Simulation summary

Q: What does DFT-PBEsol give for Li3BrICl [Cc] (+1.5% biaxial strain in the (100) plane, other dimensions held) (remark: without LO-TO splitting)?
A: The highest zone-center phonon is 355 cm⁻¹.

Q: What does DFT-r2SCAN give for alpha-AgGaO2 [R-3m] (-3% uniaxial strain along [0001]) (remark: without LO-TO splitting)?
A: The highest zone-center phonon is 711 cm⁻¹.
Measurements on unstrained AgGaO2 (3-layer polytype, R-3m) find a highest zone-centre phonon of 674 cm⁻¹ (powder, Raman).

Task: estimate the PET-OMAD-S+D3(BJ) (machine-learned potential) result for trigonal Sr2TeI2 [P-3m1, no. 164] (remark: without LO-TO splitting).
Answer: highest zone-center phonon 158 cm⁻¹

Task: estimate the MACE-MPA-0+D3(BJ) (machine-learned potential) result for InGaO3 [Cmc21] (-0.75% uniaxial strain along [100]) (remark: without LO-TO splitting).
Answer: highest zone-center phonon 672 cm⁻¹

Task: estimate the DFT-PBEsol result for In2S [R-3m] (remark: without LO-TO splitting).
Answer: highest zone-center phonon 178 cm⁻¹

Q: What does DFT-r2SCAN give for chalcopyrite CuAlS2 [I-42d] (+2% uniaxial strain along [001]) (remark: without LO-TO splitting)?
A: The highest zone-center phonon is 441 cm⁻¹.
When unstrained CuAlS2 (I-42d) is measured, the highest zone-centre phonon is 446 cm⁻¹ (single crystal, 300 K, Raman scattering).

Q: What does DFT-PBEsol give for tetragonal ZrPtAg [I4mm, no. 107] (remark: without LO-TO splitting)?
A: The highest zone-center phonon is 212 cm⁻¹.

Task: estimate the DFT-PBEsol result for monoclinic AlGaAsSb [Cc, no. 9] (remark: without LO-TO splitting).
Answer: highest zone-center phonon 342 cm⁻¹

Task: estimate the DFT-HSE06 result for hexagonal ScTe [P63/mmc, no. 194] (remark: without LO-TO splitting).
Answer: highest zone-center phonon 225 cm⁻¹

Q: What does DFT-HSE06 give for orthorhombic Al3Ga2PAs4 [Imm2, no. 44] (remark: without LO-TO splitting)?
A: The highest zone-center phonon is 429 cm⁻¹.

Q: What does DFT-PBEsol give for orthorhombic MgRhCuGa [Pmmm, no. 47] (remark: without LO-TO splitting)?
A: The highest zone-center phonon is 331 cm⁻¹.

Q: What does DFT-PBEsol give for tetragonal TiNi4Al5 [P4/mmm, no. 123] (remark: without LO-TO splitting)?
A: The highest zone-center phonon is 373 cm⁻¹.

Q: What does DFT-PBEsol give for hexagonal BaCuP [P63/mmc, no. 194] (remark: without LO-TO splitting)?
A: The highest zone-center phonon is 246 cm⁻¹.

Q: What does DFT-r2SCAN give for tetragonal Mg2SeTe [P4/mmm, no. 123] (remark: without LO-TO splitting)?
A: The highest zone-center phonon is 242 cm⁻¹.

Task: estimate the DFT-r2SCAN result for tetragonal ZrAgGa2 [P4/mmm, no. 123] (at a pressure of 1.5 GPa) (remark: without LO-TO splitting).
Answer: highest zone-center phonon 227 cm⁻¹

Q: What does PET-OMat-S (machine-learned potential) give for BaMg2Cu2 [I4/mmm] (+0.75% uniaxial strain along [001]) (remark: without LO-TO splitting)?
A: The highest zone-center phonon is 230 cm⁻¹.